Computed values

When CuSnCl3 (space group Pm) is calculated with GGA-PBEsol, the atomic volume is 26.6 Å^3/atom. When NaNbO3 (Pm-3m) is measured, the volume is 12.24 Å³/atom (diffraction). When cubic NaNbO3 is calculated with HSE, the atomic volume is 12.2 Å^3/atom. We ran EAM (force field) on Pd3Cu3Au2 (space group Cmmm) (+1% biaxial strain parallel to (001)) and found that its atomic volume is 14.4 Å^3/atom. We ran HSE on Ti3Sn (space group Pm-3m) and found that its atomic volume is 17.8 Å^3/atom. We ran PET-OMat-S (machine-learned potential) on Mg2ZnAs2 (space group Ibam) and found that its atomic volume is 20.2 Å^3/atom. We ran GGA-PBEsol on Lu2NiZnO6 (space group C2/m) and found that its atomic volume is 10.5 Å^3/atom. We ran SevenNet-l3i5 (machine-learned potential) on Nb4Mo3Ni2 (space group P-3m1) and found that its atomic volume is 16.0 Å^3/atom. When LaEu2Al6Ge6 (space group P-31m) is calculated with PET-OMat-S (machine-learned potential), the atomic volume is 22.5 Å^3/atom.